At the MACE-MPA-0 (machine-learned potential) level, Cr4Al3 (space group I4/mmm) shows a mean atomic volume of 13.0 Å3/atom.

At the PBEsol level, Al3GaBP5 (space group Cm) shows a mean atomic volume of 18.4 Å3/atom.

According to PBEsol, GaCoVRu (space group F-43m, #216) has a mean atomic volume of 12.4 Å3/atom.

At the r²SCAN level, Al5CuIrTi (space group P3m1, #156) shows a mean atomic volume of 15.3 Å3/atom.

At the PBEsol level, Rb2SiH6 (space group Fm-3m, #225) (-3% isotropic strain within the (111) plane) shows a mean atomic volume of 13.5 Å3/atom.

According to r²SCAN, GaY3Se4S2 (space group P1, #1) (+2.4% isotropic strain within the (001) plane) has a mean atomic volume of 25.7 Å3/atom.

According to r²SCAN, Al5Ag3 (space group Cm, #8) (-1% isotropic strain within the (001) plane) has a mean atomic volume of 16.2 Å3/atom.

At the SevenNet-l3i5 (machine-learned potential) level, BaSr2MgTe4 (space group P-1) shows a mean atomic volume of 36.7 Å3/atom.

At the r²SCAN level, Ni12Pt3Fe (space group P4/mmm, #123) (at 6 gigapascals) shows a mean atomic volume of 11.3 Å3/atom.

At the PBEsol level, Ta2PdO6 (space group Cmmm, #65) shows a mean atomic volume of 11.8 Å3/atom.

According to PBEsol, GaAg8 (space group I4/mmm, #139) has a mean atomic volume of 16.5 Å3/atom.

According to PET-OMat-S+D3(BJ) (machine-learned potential), AuCdF5 (space group P-1, #2) (-1.5% isotropic strain within the (001) plane) has a mean atomic volume of 16.3 Å3/atom.

According to r²SCAN, Pb4S2SeTe (space group R3m) (R3m order with 10% unlike pairs) has a mean atomic volume of 29.3 Å3/atom.

According to r²SCAN, Zn2Sn2As3P (space group C2) has a mean atomic volume of 24.6 Å3/atom.

According to rev-vdW-DF2, YOCl (space group R-3m) has a mean atomic volume of 19.2 Å3/atom. In experiments on YOCl (P4/nmm), the volume is 16.75 Å³/atom (diffraction).

At the r²SCAN level, Ni2YO6 (space group P-31m, #162) shows a mean atomic volume of 10.9 Å3/atom.

At the HSE06 level, Mg6Pb2Se4Te3S (space group Fmm2, #42) (-3% isotropic strain within the (001) plane) shows a mean atomic volume of 30.6 Å3/atom.

According to GFN1-xTB (tight binding), ordered Sn0.5625Si0.4375 (space group P3m1, #156) has a mean atomic volume of 28.2 Å3/atom.

At the AM05 level, SrRu2Se6 (space group P-31m) shows a mean atomic volume of 22.2 Å3/atom.

According to LDA, Co4Al3Si (space group P4/mmm) (at 5 GPa) (remark: doubtful) has a mean atomic volume of 10.5 Å3/atom.

According to PBEsol, orthorhombic copper germanide (+1% isotropic strain within the (001) plane) has a mean atomic volume of 12.4 Å3/atom.

According to rev-vdW-DF2, AsSb5 (space group Cm, #8) (-0.8% isotropic strain within the (001) plane) has a mean atomic volume of 30.7 Å3/atom.

At the PBEsol level, CdSn4S2Te3 (space group I4/mmm) shows a mean atomic volume of 27.5 Å3/atom.

At the PBEsol level, lithium aluminum selenide (space group Fdd2, #43) shows a mean atomic volume of 22.9 Å3/atom.